DFT results

Compound  Symmetry  System  Method  Remark  Average volume per atom [Å3/atom]  measured
monoclinic Pt2Sn2MoWS12  C2  -  rev-vdW-DF2  -  21  -
tetragonal CrCo7 intermetallic  P4/mmm  -  PBEsol  doubtful  10  -
cubic silver calcium germanide Ag2CaGe  Fm-3m  -  HSE06  -  20  -
Zr2CrRh  Cmmm  -  PBEsol  -  17  -
W5Si3  I4/mcm  at 3 GPa  PBEsol  -  14  -
monoclinic indium aluminum antimonide InAl5Sb6  Pm  +0.5% biaxial strain in the (001) plane  PET-OMAD-S (machine-learned potential)  -  30  -
orthorhombic aluminum niobium oxide AlNbO4  P2_12_12  -1% biaxial strain in the (100) plane  vdW-DF-cx  -  10  -
hexagonal KGeBi  P6_3mc  -  r²SCAN  -  34  -
CsCaSbCl6  P312  -  revTPSS  -  38  -
AgInSe2  Ama2  -  PBEsol  -  27  AgInSe2 (I-42d): volume 27.27 Å³/atom (diffraction)
tetragonal Mn4Fe3Ni intermetallic  I4/mmm  -  PBEsol  -  11  -
orthorhombic zinc gallium fluoride ZnGaF5  Immm  -  r²SCAN  -  12  -
orthorhombic potassium thallium indium fluoride KTlInF7  Amm2  -  SevenNet-l3i5 (machine-learned potential)  -  17  -
Ag3CuY4Te8  P-4  -  PET-OMat-S+D3(BJ) (machine-learned potential)  -  35  -
monoclinic PtGe7SeTe7  Cm  -  r²SCAN  -  26  -
orthorhombic magnesium zinc tin arsenide MgZnSn2As4  Aem2  -  r²SCAN  -  27  -